CHGNet 0.3.0 (machine-learned potential) run on 3C-silver finished: v_L (polycrystal) = 3.109 km s⁻¹, polycrystalline transverse sound velocity = 1.300 km s⁻¹, θ_D from the mean sound velocity = 167.1 K; vs experiment: longitudinal speed of sound 3.6 km/s (approximate), transverse speed of sound 1.66 km/s (polycrystal), Debye temperature 220 K (approximate value)
DFT-PBE run on orthorhombic SiO2 (silica) (space group #74), +0.8% (100) biaxial strain finished: lattice constant a = 5.253 Å, lattice parameter b = 9.761 Å, c lattice constant = 9.001 Å, mass per unit volume = 1.729 g/cm^3, mean nearest-neighbour distance = 1.622 Å, shortest O–neighbor distance in the first coordination shell = 1.618 Å; vs experiment: unstrained SiO2 (amorphous, fused quartz): density 2200 kg/m³ (298 K)
PET-OMat-S (machine-learned potential) run on FeSe (iron selenide), isolated sheet, biaxial strain ε_∥ = -1.5% finished: energy relative to the unstrained structure = 3.799 meV per atom, average in-plane stress (tensile positive) = -1.259 N/m
DFT-PBE run on Rh2O3(III)-type indium oxide, -3% (001) biaxial strain finished: avg. in-plane stress (+ = tension) = -6.687 GPa
DFT-PBEsol run on cubic PbSrHfZrO6 (space group #216) (remark: doubtful) finished: hole effective mass (harmonic mean over directions) = 1.474 m_e
optB88-vdW run on trigonal InAl2BP4 (space group #156), [0001] axis strained uniaxially by +1.5% finished: atomic volume = 20 A^3/atom
SCAN run on rhombohedral ordered Ge0.5Si2.5N4 (space group #166), -1% (0001) biaxial strain finished: calculated E_g^dir = 3.078 eV
PET-MAD-S 1.6+D3(BJ) (machine-learned potential) run on orthorhombic ordered Sn0.5Ge0.5O2 (space group #30), -3% (001) biaxial strain finished: atomic volume = 10 A^3/atom
PBE+D3(BJ) run on rhombohedral In3Al4P3As4 (space group #160) finished: calculated E_g^dir = 0.959 eV
DFT (LDA) run on hexagonal GST (remark: without LO-TO splitting) finished: highest Γ-point phonon frequency = 172 1/cm; vs experiment: Ge2Sb2Te5 (alloy, P-3m1): highest zone-centre phonon 173.4 cm⁻¹ (Raman scattering at 633 nm)
RPBE run on Mg3Li2Au (space group P-3m1), -1.5% biaxial strain in the (10-10) plane finished: electronic DOS in a window of about ±0.2 eV centered on the Fermi energy = 0.349 states/eV per atom, energy relative to the unstrained structure = 2.442 meV per atom, avg. in-plane stress (+ = tension) = -1.398 GPa
DFT-PBEsol run on monoclinic ordered AlP0.875As0.125 (space group #8), +1% (010) biaxial strain (remark: doubtful) finished: hole effective mass (harmonic mean over directions) = 0.377 m_e